Computed values

Task: estimate the DFT-r2SCAN result for Ni4 Sc3 Ti1 (space group P4/mmm).
Answer: volume 15.1 Å³/atom

Q: What does DFT-r2SCAN give for Cs3(B12H12)At (space group R-3m)?
A: The volume is 14.6 Å³/atom.

Task: estimate the r2SCAN+rVV10 result for Y2Bi2O (space group C2/m).
Answer: volume 25.5 Å³/atom

Q: What does r2SCAN+U+rVV10 give for Na2MnCl6 (space group R-3)?
A: The volume is 22.7 Å³/atom.

Task: estimate the DFT-r2SCAN result for La1 Ni3 (space group R3̄m).
Answer: volume 15.0 Å³/atom
Measurements on it find a volume of 15.56 Å³/atom (diffraction).

Task: estimate the DFT-r2SCAN result for TiTa2C2 (space group C2/c).
Answer: volume 12.7 Å³/atom

Q: What does DFT-r2SCAN give for Ag1 Au1 Hf1 In1 (space group F4̄3m)?
A: The volume is 19.0 Å³/atom.

Q: What does DFT-r2SCAN give for Sc39N34 (space group P-3m1)?
A: The volume is 12.3 Å³/atom.

Q: What does DFT-r2SCAN give for Al2 Pt1 Rh1 (space group P4/mmm)?
A: The volume is 13.8 Å³/atom.

Task: estimate the r2SCAN+rVV10 result for PtSO4 (space group Ibam).
Answer: volume 12.3 Å³/atom

Task: estimate the DFT-r2SCAN result for In5 La1 Rh6 (space group Cmmm).
Answer: volume 17.5 Å³/atom

Task: estimate the DFT-r2SCAN result for Fe1 Sc3 Si3 (space group Pnma).
Answer: volume 16.8 Å³/atom